DFT results

Compound, Space group, System, Theory, Remark, Result, measured
FrFeF6, "R-3m, No. 166", -, B3LYP, without LO-TO splitting, highest phonon wavenumber at q = 0 (without LO–TO splitting) 667 1/cm, -
Al3GaP2As2, Amm2, -1.6% uniaxial strain along [100], r2SCAN+D3(BJ), -, "lowest ω_opt(Γ) (< 0 if imaginary) 78.60 1/cm; average high-frequency dielectric constant 8.299; n_avg (long-wavelength limit, mean over directions) 2.881", -
MgO, "P4_2/mnm, No. 136", uniaxially strained by -1% along [110], DFT (r2SCAN), -, V/N 12 Å3/atom, unstrained MgO (Fm-3m): volume 9.34 Å³/atom (diffraction)
Ge2AsP, "I4_1md, No. 109", -, HISS, -, density of states within about 0.4 eV of the Fermi energy 0.205 states/eV per atom; highest Gamma-point phonon wavenumber of the calculated cell 343.7 1/cm, -
KAgF2, "P6_3/mmc, No. 194", -, DFT-PBEsol, -, "average high-frequency dielectric constant 2.791; n_avg (long-wavelength limit, mean over directions) 1.671; signed birefringence (nε − nω) -0.042", -
ZrNbAs2, "P6_3mc, No. 186", -, DFT (r2SCAN), -, density of states within about 0.2 eV of the Fermi energy 0.515 states/eV per atom, -
CoFe4, C2/m, -, DFT-PBEsol, doubtful, V/N 10 Å3/atom, -
B2Al2P3As, "P3m1, No. 156", -, DFT-PBEsol, -, shear sound speed (polycrystalline) 4.708 km/s; ΘD (elastic) 611.5 K, -
Ga3AlSbAs3, "Pmm2, No. 25", -, DFT-PBEsol, -, "speed of sound (longitudinal, polycrystalline) 4.795 km/s; shear sound speed (polycrystalline) 2.760 km/s; ΘD (elastic) 315.6 K", -
YZrGe, P4/nmm, -, r2SCAN+SOC, -, V/N 23 Å3/atom, -
Ga4AlSb5, "R3m, No. 160", -, DFT (r2SCAN), without LO-TO splitting, highest phonon wavenumber at q = 0 (without LO–TO splitting) 325 1/cm, -
CoRh2Ir, I-4m2, -, DFT-PBEsol, -, heat of formation 0.0 eV atom⁻¹, -
CaMgSb, "I4/mmm, No. 139", -, DFT (r2SCAN), -, heat of formation -0.9 eV atom⁻¹, -
BaSeO3, "P2_1/m, No. 11", -, HSE06+BSE, -, binding energy of the lowest zero-momentum exciton 1.217 eV; lowest bright exciton energy 4.040 eV; refractive index at λ = 589 nm from the Bethe–Salpeter equation 1.911, -
Al2PSb, "R3m, No. 160", under 2 GPa pressure, DFT (LDA), doubtful: the result may owe much to the strain of another method's geometry, calculated minimum direct band gap 0.378 eV, -
W3Mo6MnCr2, "Imm2, No. 44", -, optPBE-vdW, -, "density of states within about 0.4 eV of the Fermi energy 0.802 states/eV per atom; energy of mixing ΔE_mix (reference states: WMo2Cr and WMo2Mn, both in space group F-43m) -4.461 meV/atom", -